Computed values

Q: What does rev-vdW-DF2 give for TiSe2 (P-3c1)?
A: The lattice constant a is 7.040 Å, the lattice constant c is 11.96 Å, the density is 5.325 g/cm³, the mean distance to the nearest neighbour is 2.541 Å and the mean spacing of the layers is 5.982 Å.
Measurements on it find a = 7.059, c = 11.993 Å (single crystal, 30 K, synchrotron single-crystal X-ray diffraction). Measurements on TiSe2 (hexagonal, P-3m1) find a density of 5.26 g/cm³.

Q: What does DFT (r2SCAN) give for Br substituting for O (2-fold site) in palmierite-type Ba3Nb2O8 (R-3m) (1 in 16)?
A: The lattice constant a is 6.109 Å, the lattice constant c is 21.99 Å, the mean distance from the doped site to its nearest neighbour is 2.478 Å and the change in volume per atom is 4.545 %.

Q: What does DFT (PBEsol) give for Fe6PtPdNi4 (P4mm)?
A: The lattice constant a is 2.565 Å and the lattice constant c is 21.33 Å.

Q: What does DFT (r2SCAN) give for Li2TlMnBr6 (P-1)?
A: The lattice constant a is 6.584 Å, the lattice constant b is 6.635 Å and the lattice constant c is 8.460 Å.

Task: estimate the DFT (r2SCAN) result for Bi substituting for Te in Ag2SnSe2Te (Cm) (1 in 6).
Answer: lattice constant a 7.599 Å, lattice constant b 12.86 Å, lattice constant c 7.309 Å, mean distance from the doped site to its 4 nearest neighbours 2.877 Å and change in volume per atom -0.055 %

Task: estimate the DFT (r2SCAN) result for AlBNP (P3m1).
Answer: lattice constant a 3.157 Å, lattice constant c 5.305 Å, density 3.001 g/cm³, mean distance to the nearest neighbour 1.772 Å and mean distance from P to its 3 nearest neighbours 1.973 Å

Task: estimate the DFT (r2SCAN) result for La3Ir2PtSn3 (P-62m).
Answer: lattice constant a 7.573 Å, lattice constant c 4.218 Å, density 10.72 g/cm³, mean distance to the nearest neighbour 2.938 Å and shortest distance between two atoms 2.842 Å

Q: What does DFT (r2SCAN) give for Ta substituting for Ti in L12 TiPt3 (Pm-3m) (substituted fraction x = 1/8)?
A: The lattice constant a is 3.928 Å, the mean distance from the doped site to its 12 nearest neighbours is 2.779 Å and the change in volume per atom is 0.526 %.

Q: What does DFT (r2SCAN) give for Al substituting for Ga in ordered In0.5Ga0.5As0.5Sb0.5 (Pmn21) (substituted fraction x = 1/8)?
A: The lattice constant a is 4.304 Å, the lattice constant b is 8.718 Å, the lattice constant c is 6.079 Å, the mean distance from the doped site to its 4 nearest neighbours is 2.552 Å and the change in volume per atom is -0.007 %.

Task: estimate the DFT (r2SCAN) result for S substituting for I in Rb2MgCl2I2 (I4/mmm) (substituted fraction x = 1/10).
Answer: lattice constant a 5.129 Å, lattice constant c 18.00 Å, mean distance from the doped site to its nearest neighbour 2.494 Å and change in volume per atom -0.883 %

Q: What does DFT (r2SCAN) give for LaZr4Se8 (R-3m)?
A: The lattice constant a is 7.592 Å and the lattice constant c is 21.25 Å.

Q: What does DFT (PBEsol) give for Ti5Fe4Ga (P4/mmm)?
A: The lattice constant a is 2.916 Å and the lattice constant c is 15.27 Å.